First-principles data

Crystal & Space group & System & Method & Remark & Result & experiment \\
\hline
Na$_5$AlSe$_2$S$_2$ & P2$_1$ & - & PET-OMat-S (machine-learned potential) & - & bulk modulus 22 GPa & - \\
macedonite (lead titanate) & - & - & rev-vdW-DF2 & - & lattice constant a 3.901 Å; density 7.861 g/cm³; mean distance to the nearest neighbour 2.013 Å & a = 3.905, c = 4.152 Å (tetragonal, 298 K), density = 7.9 g/cm³ (single crystal) \\
Li3TaO4 & Pmn21 & - & hybrid DFT (HSE06) & - & theoretical band gap 7.0 eV & Li3TaO4 (alloy, Fm-3m): band gap = 4.65 eV \\
W$_2$MoO$_9$ & Cmmm & -1.5% biaxial strain in the (100) plane & HSE06@PBE & - & theoretical smallest direct gap 2.590 eV & - \\
VMoS$_2$Se$_2$ & P3m1 & - & DFT-LDA & - & density of states within about 0.2 eV of the Fermi level 0.413 states/eV per atom; spin polarisation near the Fermi level -24.73 %; largest spin moment on one atom 0.577 μB & - \\
4H diamond (C) & P63/mmc & - & PET-MAD-S 1.6 (machine-learned potential) & without LO-TO splitting & highest zone-center phonon 1300 cm-1 & C (diamond, Fd-3m): highest zone-centre phonon = 1332 cm⁻¹ (single crystal, T2g, Raman) \\
corundum-type In2O3 & R-3c & +2% biaxial strain in the (11-20) plane, other dimensions held & PET-OMat-S+D3(BJ) (machine-learned potential) & - & energy relative to the unstrained cell 10.36 meV/atom; mean in-plane stress, positive in tension 6.072 GPa & - \\
ordered GaTe$_{0.5}$Se$_{0.5}$ & P$\bar{3}$m1 & -3.6% uniaxial strain along [0001], other dimensions held & r²SCAN+D4 & - & theoretical band gap 0.7 eV & GaTe0.5Se0.5 (alloy, monoclinic, C2/m): band gap = 1.8 eV (nanostructure, photoluminescence) \\
beta-MoSi2 & P6222 & - & PW91 & without LO-TO splitting & highest zone-center phonon 413 cm-1 & MoSi2 (I4/mmm): highest zone-centre phonon = 440 cm⁻¹ (Raman scattering) \\
YInAlGaO$_6$ & R3 & - & RPBE & - & theoretical smallest direct gap 3.059 eV & - \\
Ta$_3$Nb$_4$N$_7$ & C2/m & at 6 GPa & DFT (PBEsol) & - & density of states within about 0.4 eV of the Fermi level 0.379 states/eV per atom & - \\
Ge5Si & P3m1 & - & DFT (PBEsol) & without LO-TO splitting & highest zone-center phonon 392 cm-1 & - \\
BaVCrO4 & Pmmn & - & DFT (r2SCAN) & - & magnetic moment 0.0 μB/atom & - \\
CoPt2NiSi4 & Pm & at 3 GPa & MS2 & - & density of states within about 0.2 eV of the Fermi level 0.281 states/eV per atom & - \\
tetragonal barium titanate & - & -0.5% uniaxial strain along [100] & DFT (PBE) & - & electron effective mass 0.66 m_e & unstrained BaTiO3 (P4mm): electron mass = 6.5 m_e \\
CaAl$_2$ZrO$_6$ & R32 & - & WC & - & hole mass (harmonic mean over directions) 0.967 m_e & - \\
CaMgSi (calcium magnesium silicide) & Pnma & +2.4% uniaxial strain along [001], other dimensions held & DFT (PBE) & without LO-TO splitting & highest zone-center phonon 278 cm-1 & - \\
H2O & Cmc21 & - & PBE+D3(BJ) & - & theoretical smallest direct gap 5.789 eV & H2O (ice, P63/mmc): optical gap = 7.4 eV (ultraviolet absorption edge) \\
rock-salt HfN & Fm-3m & - & DFT-LDA & - & density of states within about 0.2 eV of the Fermi level 0.292 states/eV per atom; mean Fermi velocity 11.28 10⁵ m/s; shear modulus (Hill average) 181.4 GPa; Young's modulus (Hill average) 455.6 GPa; elastic constant C11 699.2 GPa; elastic constant C12 116.3 GPa & shear modulus = 202 GPa (cubic), Young's modulus = 498 GPa (rock salt, orientation average from single-crystal elastic constants), C11 = 679 GPa (295 K, neutron scattering), C12 = 119 GPa (rock salt) \\
NiGe (nickel germanide) & F$\bar{4}$3m & - & DFT (PBEsol) & - & density of states within about 0.2 eV of the Fermi level 0.525 states/eV per atom; mean Fermi velocity 7.859 10⁵ m/s; energy relative to the Pnma structure 683.5 meV/atom & - \\
quartz (silica) & P3$_2$21 & +1% uniaxial strain along [1-100] & CHGNet 0.3.0+D3(BJ) (machine-learned potential) & without LO-TO splitting & highest zone-center phonon 1097 cm-1 & unstrained SiO2 (P3221): highest zone-centre phonon = 1157 cm⁻¹ (1.5 K, infrared reflectivity fit) \\
Pb2ZrHfO6 & Pmm2 & +2% biaxial strain in the (001) plane & rSCAN & - & theoretical smallest direct gap 2.727 eV & - \\
SrPbAsBr & Pmm2 & - & PBE+D3(BJ) & - & lowest optical phonon at the zone centre (negative if imaginary) -30.21 cm⁻¹ & - \\
TeMoS$_6$ & P4/mmm & at 5 GPa & DFT (PBEsol) & - & volume 26 Å³/atom & - \\